Computed values

## rhombohedral Cd2PCl in R3m, (11-20) surface plane, 8.6 Å slab
r2SCAN+D4 results
electron affinity: 4.21 eV

## rhombohedral PbSnSe2 in R-3m, In incorporated on the Pb sublattice, on 1 of 7 sublattice sites
rSCAN results
calculated gap between the highest occupied and lowest unoccupied levels: 0.000 eV

## InAlPAs in Pmm2
GGA-PBEsol results
cell length a: 4.066 Å
b-axis length: 4.091 Å
c: 5.768 Å

## tetragonal Ge3C in P-4m2
GFN1-xTB (tight binding) results
DOS near E_F (about ±0.4 eV): 0.084 states/eV per atom
modulus of rigidity (Hill average): 46.77 GPa
Hill-averaged Young's modulus: 120.6 GPa
enthalpy of mixing ΔH_mix with respect to pure Fd-3m carbon and Fd-3m germanium: 783.0 meV atom⁻¹
ν_VRH: 0.290
v_L (polycrystal): 5.501 km s⁻¹

## D019 YAl3, neutral Al interstitial, 24-site supercell, μ_Al at the Al-rich limit
LDA results
remark: doubtful: it includes the strain energy of another functional's geometry
formation enthalpy: 3.20 eV

## Y2ClF in R3m
PET-MAD-S 1.6 (machine-learned potential) results
remark: without LO-TO splitting
highest-frequency Γ mode without LO–TO splitting: 267 cm⁻¹

## orthorhombic Si2GeSn in Pmma, As incorporated on the Sn sublattice, As doping level: 25%
LDA results
cell length a: 3.977 Å
b-axis length: 4.031 Å
c: 11.38 Å
mean dopant–neighbour distance over the 4 closest atoms: 2.560 Å
atomic volume change ΔΩ/Ω_0: -2.051 %

## C40 TaSi2 in P6422
revPBE results
calculated band gap: 0.00 eV
observed: band gap = 0 eV (a metal, no gap)

## tetragonal GeSi2N4 in I-42d
GGA-PBE results
remark: doubtful: it includes the strain energy of another functional's geometry
enthalpy of formation: -0.58 eV atom⁻¹

## cubic Y3ScCu4 in Im-3m, Sr incorporated on the Sc sublattice, on 1 of 4 sublattice sites
GGA-PBE results
DOS near E_F (about ±0.4 eV): 0.752 states/eV per atom

## monoclinic MgCd2Zn2HgO6 in Cm
SevenNet-l3i5 (machine-learned potential) results
transverse acoustic velocity v_T in polycrystalline form: 1.983 km s⁻¹
Debye temperature from elastic constants: 272.0 K

## cubic In4SbAs3 in P-43m
CHGNet 0.3.0 (machine-learned potential) results
mean atomic volume: 31.2 A^3/atom

## gamma-CuCl
GGA-PBE results
cell length a: 5.425 Å
observed: a = 5.406 Å (γ, cubic, 298 K)

## ReSi in P213, (001) surface, 7.1 Å film
GGA-PBEsol results
DOS near E_F (about ±0.2 eV): 0.741 states/eV per atom

## zinc-blende GaN, O incorporated on the N sublattice, on 1 of 16 sublattice sites
SevenNet-l3i5+D3(BJ) (machine-learned potential) results
energy of substitution: -1.51 eV

## wurtzite SiGe in P63mc
GGA-PBEsol results
remark: doubtful: it includes the strain energy of another functional's geometry
enthalpy of formation: 0.03 eV atom⁻¹

## Ni2GeSi in Pmc21
SevenNet-0 (machine-learned potential) results
enthalpy of formation: -0.40 eV atom⁻¹

## CoIrSi4 in P4/mmm, (101) surface, 12.8 Å film
GGA-PBE results
electron work function: 4.99 eV

## trigonal TiMoN in P3m1
PET-OMat-S (machine-learned potential) results
remark: without LO-TO splitting
highest-frequency Γ mode without LO–TO splitting: 577 cm⁻¹

## Si5C3, 2D form
GGA-PBEsol results
electron affinity: 3.60 eV

## WSi2, (001) film, about 12 Å thick, with As for the outermost Si
r²SCAN results
DOS near E_F (about ±0.2 eV): 0.632 states/eV per atom

## AlB2-type VB2 in P6/mmm
r2SCAN+rVV10 results
DOS near E_F (about ±0.4 eV): 0.368 states/eV per atom

## Li4AsP3Se8 in Cm
PET-OMat-S (machine-learned potential) results
transverse acoustic velocity v_T in polycrystalline form: 1.859 km s⁻¹
Debye temperature from elastic constants: 218.6 K

## orthorhombic YMnO3 in Pnma, (1 0 0) surface plane, 11.2 Å slab
GGA-PBEsol results
net magnetic moment μ: 0.80 μB per atom